First-principles data

According to DFT (PBEsol), ScTlF6 (R-3, rhombohedral) (+1.2% axial strain in the [0001] direction) has a strain energy Es of 0.190 meV per atom and a uniaxial stress (tension positive) of 0.337 GPa.
According to PET-OMat-S (machine-learned potential), CuAu4Si (P4/mmm, tetragonal) has a lowest zone-center optical phonon frequency (negative if imaginary) of 50.37 cm⁻¹.
At the DFT-LDA level, TaPt2S3Se3 (P3m1) (-0.8% uniaxial strain along [1-100]) shows a density of states within about 0.2 eV of the Fermi energy of 0.258 states/eV per atom.
At the HSE06 hybrid DFT level, Sn2GePb5 (Cmm2) (+1% biaxial strain in the (001) plane) shows a computed electronic band gap of 0.00 eV.
According to r2SCAN meta-GGA, BSi2P (I-42d, tetragonal) (external pressure of 8 GPa) has an atomic volume of 14.4 A^3/atom.
According to DFT (PBEsol), GaAlMg3S6 (R3m, rhombohedral) has a bulk elastic modulus of 67 GPa.
According to HSE06 hybrid DFT, Ni2La2SiAs (P-6m2, hexagonal) has a lowest zone-center optical phonon frequency (negative if imaginary) of 78.56 cm⁻¹.
In the lab, MgSO4 (Cmcm) shows a bulk modulus of 64.11 GPa (neutron powder diffraction to 6.4 GPa at room temperature). At the PET-OMAD-S (machine-learned potential) level, magnesium sulfate (MgSO4) (Cmcm, orthorhombic) (external pressure of 7.5 GPa) shows a bulk elastic modulus of 107 GPa.
At the r2SCAN meta-GGA level, BaSiTeO6 (P-6c2, hexagonal) shows a unit-cell parameter a of 4.980 Å, a c-axis length of 11.66 Å, a calculated density of 5.156 g/cm3 and an avg. NN distance rNN of 1.917 Å.
According to r²SCAN+SOC, Ag4La (I4/mmm, tetragonal) has a density of states within about 0.4 eV of the Fermi energy of 0.421 states/eV per atom.
According to HSE03, AlZn2Au3 (Cmmm, orthorhombic) has an atomic volume of 16.0 A^3/atom.
According to DFT-LDA, RuN2 (Pnnm) (remark: doubtful: it includes the strain energy of another functional's geometry) has a formation enthalpy of -0.09 eV per atom.